First-principles data

crystal & space group & case & functional & remark & computed band gap [eV] & measured \\
\hline
Pt$_4$SnGe$_3$Se$_4$ & P1 & - & HSE06 & - & 0.76 & - \\
FeSb$_2$ (010) & Pnnm & thickness t = 6.4 Å & r2SCAN+rVV10 & - & 0.00 & bulk FeSb2 (Pnnm): band gap = 0.05 eV \\
2H-VSe$_2$ & - & 2D sheet, 3 layers thick & HSE06+D3(BJ) & doubtful & 0.48 & - \\
Zr$_3$TaSe$_7$Te & Cm & - & HSE06+D3(BJ) & - & 0.00 & - \\
NiSe & P-3m1 & sheet, 1 layer & HSE06 & - & 0.00 & - \\
TiNbMo$_4$Ru$_2$ (10$\bar{1}$0) & R$\bar{3}$m & thickness t = 6.4 Å & HSE12s & - & 0.00 & - \\
Ti$_2$V$_2$Mn (110) & I4/mmm & thickness t = 8.5 Å & r2SCAN+rVV10 & - & 0.00 & - \\
Co$_4$Cu (110) & I4/m & thickness t = 11.7 Å & HSE06 & - & 0.00 & - \\
Na$_5$H$_4$F (100) & C2/m & thickness t = 9.7 Å & r2SCAN+D3(BJ)-ATM & - & 2.36 & - \\
NbAu & Cmme & - & HSE06 & - & 0.00 & - \\
Co2PdSi2 & P4/mbm & (100) surface, 6.6 Å film & r2SCAN+rVV10 & - & 0.00 & - \\
MoSi$_2$ & Pnma & - & HISS & - & 0.00 & - \\
Pd$_2$Te$_3$ (10$\bar{1}$1) & R$\bar{3}$c & thickness t = 5.8 Å & HISS & - & 0.00 & - \\
Cu4SnSiTe6 & Cm & - & N12 & - & 0.00 & - \\
CaPdCd (010) & Pnma & thickness t = 8.6 Å & HSEsol & - & 0.00 & - \\
Ti3Cu4Ge2 & P-62m & (10-10) surface, 21.2 Å film & HISS & - & 0.00 & - \\
GaAl$_4$N$_5$ & Imm2 & - & LAK & - & 4.18 & - \\
Tb$_2$Fe$_2$CSi$_2$ & C2/m & - & HSE06 & - & 0.00 & - \\
Sc$_3$PtGa$_2$Al$_3$ (10$\bar{1}$0) & P$\bar{6}$2m & thickness t = 5.8 Å & HSE06 & - & 0.00 & - \\
Ru$_3$RhPt$_2$ & P3m1 & - & HSE03 & - & 0.00 & - \\
CaIrGaAl & R3m & (11-20) surface, 4.3 Å film & LDA & - & 0.00 & - \\
Sb$_2$AsSe$_2$ & C2/m & - & r²SCAN & - & 0.15 & - \\
BaPtZn (11$\bar{2}$0) & P$\bar{6}$m2 & thickness t = 8.8 Å & HISS & - & 0.00 & - \\
YCuBC & P4/nmm & - & HISS & - & 0.00 & - \\
TaSnSe$_4$ & C2/m & 2D sheet, layer number N = 1 & vdW-DF-C09 & - & 0.00 & - \\
Mg$_2$Pb$_3$S$_4$Se (11$\bar{2}$0) & R$\bar{3}$m & thickness t = 4.0 Å & HSEsol & - & 3.13 & - \\
Zn2Cr3O8 & C2/m & (100) surface, 4.7 Å film & HSE06 & doubtful & 1.83 & - \\
NbPd$_8$ (100) & I4/mmm & thickness t = 12.4 Å & PBEsol & - & 0.00 & - \\
BN & F$\bar{4}$3m & - & DD-r2SCANH & - & 6.61 & band gap = 6.2 eV (zinc blende, soft x-ray emission spectroscopy) \\
MgZr$_2$Sn & I4/mmm & - & r2SCAN+D3(BJ)-ATM+SOC & - & 0.00 & - \\
ReGaSi (110) & P4/nmm & thickness t = 9.0 Å & r2SCAN+rVV10 & - & 0.00 & - \\
YHSe$_2$ & P2$_1$/m & 2D sheet, 2 layers thick & LDA & - & 1.63 & - \\